In experiments on TiAl (γ, P4/mmm), the bulk modulus is 111 GPa. With BLYP, we obtain for L10 titanium monoaluminide a bulk modulus of 104 GPa.
In the lab, NiSO4·H2O (C2/c) shows a bulk modulus of 60 GPa (monoclinic kieserite type (alpha), high-pressure crystallography). Calculations on dwornikite (NiSO4·H2O) with r2SCAN, Reuss's bound, as under hydrostatic pressure yield a bulk modulus of 65 GPa.